Calculated properties

HSE06+D3(BJ) predicts that monoclinic C₂₆H₁₆O₂ [P2₁/c, no. 14] ((010) plane strained biaxially by +2%) (remark: doubtful: the cell isn't fully relaxed) has a mean electron effective mass of 1.67 electron masses.
r²SCAN predicts that monoclinic CuP₂WSe₆ [C2, no. 5] (remark: doubtful: it includes the strain energy of another functional's geometry) has a formation energy of -0.07 eV per atom.
PET-MAD-S 1.6 (machine-learned potential) gives monoclinic Mg₄Zn₃CdS₈ [C2, no. 5] a lowest optical phonon at the zone centre (negative if imaginary) of 63.29 cm⁻¹.
r2SCAN+D3(BJ) predicts that triclinic C₆Al₂Cl₁₀N₂S₄ [P1̄, no. 2] has a lattice constant a of 6.999 Å, a lattice constant b of 7.170 Å, a lattice constant c of 11.40 Å, a density of 2.017 g/cm³, a mean distance to the nearest neighbour of 1.762 Å and a shortest distance from N to its first shell of neighbours of 1.339 Å. In the lab, C6Al2Cl10N2S4 (P-1) shows a = 7.202, b = 7.229, c = 11.284 Å (293 K, X-ray diffraction, on the paper's own axes).
PET-OMat-S (machine-learned potential) gives orthorhombic Cu₃AsS₃Se [Ama2, no. 40] a transverse speed of sound in a polycrystal of 2.425 km/s and an elastic Debye temperature of 300.9 K.
LAK gives Mo6AlSi [P4/mmm] (on the lattice of Fe6AlSi) a density of states within about 0.2 eV of the Fermi level of 0.604 states/eV per atom.
PBEsol predicts that orthorhombic Cd₃HgS₂Te₂ [Pmm2, no. 25] (remark: without LO-TO splitting) has a highest zone-center phonon frequency of 261 cm⁻¹.
BEEF-vdW gives rhombohedral SnSi₇C₂Ge₆ [R3m, no. 160] ((0001) plane strained biaxially by +0.8%) an energy relative to the unstrained cell of 1.422 meV/atom and a mean in-plane stress, positive in tension of 1.481 GPa.
HSE06 predicts that MgCdZn4Se6 [P3m1] (-2.25% uniaxial strain along [1-100]) has a theoretical band gap of 1.91 eV.
MGGAC predicts that rhombohedral N [R3̄c, no. 167] (under +1.2% shear between [11̄00] and [112̄0]) has a theoretical band gap of 8.19 eV. Experimentally, N2 (Pa-3) has an optical gap of 8.5 eV (film, 6 K, VUV absorption).
PBEsol gives Zn2TiSe4 [I-42m] a density of 4.868 g/cm³, a mean distance to the nearest neighbour of 2.409 Å, a lattice constant a of 5.581 Å, a lattice constant c of 10.83 Å and a mean distance from the Ti site to its 4 nearest neighbours of 2.394 Å.
HSE06 gives orthorhombic KAgF₂ [Pmma, no. 51] a theoretical band gap of 3.00 eV.